Simulation summary

Within GGA-PBEsol, ordered Ba0.5Sr0.5Nb2O6 (P2/m, No. 10) (-2.4% biaxial strain in the (100) plane) (remark: doubtful) is found to have a hole effective mass (harmonic mean over directions) of 1.777 m₀.

MgAg2TeSe4 (Cmmm, No. 65) was studied in SCAN+rVV10 (remark: doubtful: it includes the strain energy of another functional's geometry), where its energy relative to the Imma ordering with 46% unlike pairs equals 129.5 meV/atom.

Within vdW-DF-C09, TiNi2Sb (Fm-3m) (on the lattice of ZrNi2Sb) is found to have a magnetic moment of 0.00 μ_B/atom.

Within GGA-PBEsol, TiAg2Al5 (I4/mmm, No. 139) (remark: without LO-TO splitting) is found to have an ω_max(Γ) of 329 cm-1.

D019 Co3Mo was studied in AM05, where its enthalpy of formation equals -0.08 eV atom⁻¹. In experiments on it, the formation enthalpy is -21.2 kJ/mol (298 K, solid-electrolyte emf data).

Within r2SCAN meta-GGA, Cr4Fe2AlGa (Pmmn) (-3% biaxial strain in the (010) plane) (remark: doubtful) is found to have a ΔE vs. the undeformed cell of 34.46 meV/atom.

Within r2SCAN meta-GGA, CaSc2Ni (P4/mmm, No. 123) is found to have a V/N of 23.5 A^3/atom.

Within r2SCAN meta-GGA, Fe3CoNi4 (P4/mmm, No. 123) is found to have a magnetic moment of 1.60 μ_B/atom.

Within BLYP+D3(BJ), Mg3HgZn2S6 (Cm, No. 8) is found to have a hole effective mass (harmonic mean over directions) of 0.628 m₀.

Within r²SCAN+rVV10, naphthalene (C10H8) (at 1 GPa) is found to have a calculated lowest direct band-gap energy E_dir of 3.188 eV. Experimentally, C10H8 (P21/c) at ambient pressure has an optical gap of 3.9 eV (lowest singlet exciton).

Within GGA-PBEsol, Cs2Zn2SbP (P-6m2) (remark: without LO-TO splitting) is found to have an ω_max(Γ) of 243 cm-1.

Cd2ZnWO6 (P2_1/c, No. 14) was studied in HSE06 hybrid DFT, where its V/N equals 11.6 A^3/atom.

Within MACE-MPA-0 (machine-learned potential), W5TiN6 (P3m1, No. 156) is found to have an enthalpy of formation of -0.36 eV atom⁻¹.

TaNb6 (I4/mmm, No. 139) (+0.8% biaxial strain in the (001) plane) was studied in HSE06 hybrid DFT (remark: doubtful: the k-mesh, or the interpolation on it, may be too coarse), where its density of states N(E) averaged over approximately E_F ± 0.2 eV equals 1.151 states/eV per atom.

Zr3GaC (Pm-3m) was studied in HSE06 hybrid DFT (remark: without LO-TO splitting), where its ω_max(Γ) equals 613 cm-1.

Sr2CuSb (Fm-3m) was studied in r²SCAN+D3(BJ), where its V/N equals 29.4 A^3/atom.

UFe4Si4 (I4/m, No. 87) (+2.4% biaxial strain in the (001) plane) was studied in HSE06 hybrid DFT (remark: not the ground state), where its density of states N(E) averaged over approximately E_F ± 0.2 eV equals 0.263 states/eV per atom, its spin polarization ratio near the Fermi energy equals -19.29 % and its max. atomic spin moment m_s equals 2.460 μ_B.

Within DFT-LDA, MoAu5 (P-62m, No. 189) (+2% biaxial strain in the (0001) plane) is found to have a density of states N(E) averaged over approximately E_F ± 0.2 eV of 0.722 states/eV per atom, a spin polarization ratio near the Fermi energy of 10.43 % and a max. atomic spin moment m_s of 0.407 μ_B.

Within r2SCAN meta-GGA, Mg5ZnSTe5 (P3m1, No. 156) is found to have a V/N of 30.9 A^3/atom.

Mn4CoAl5 (P4/mmm, No. 123) was studied in GGA-PBEsol, where its density of states N(E) averaged over approximately E_F ± 0.2 eV equals 0.470 states/eV per atom, its spin polarization ratio near the Fermi energy equals -27.80 %, its max. atomic spin moment m_s equals 2.231 μ_B, its spin-orbit-induced magnetic anisotropy energy (positive for an easy axis) equals 0.122 meV/atom, its magnetocrystalline anisotropy constant K (K > 0 for an easy axis) equals 1.567 MJ/m³ and its orbital part of the moment on the most strongly magnetic element equals 0.030 μ_B.

Pb3CdS4 (P-43m) was studied in G0W0+BSE, where its median energy of optical transitions equals 4.673 eV.

Within HSE06 hybrid DFT, Rb4HfSe4 (I-42m, No. 121) (+0.75% biaxial strain in the (001) plane) is found to have a lattice parameter along the a axis of 8.175 Å, a mass per unit volume of 2.995 g/cc, a mean distance to the closest neighbouring atom of 2.889 Å, a minimum first-shell distance around Hf of 2.520 Å, a longest Hf–X distance (X = first-shell neighbor) of 2.520 Å and a strain perpendicular to the (001) plane of -0.316 %.

Within PET-MAD-S 1.6+D3(BJ) (machine-learned potential), C20F18N4 (P-1) is found to have a V/N of 12.0 A^3/atom.

Within DFT-LDA, Pb5CdSn2Se8 (Cm) is found to have a calculated lowest direct band-gap energy E_dir of 0.526 eV.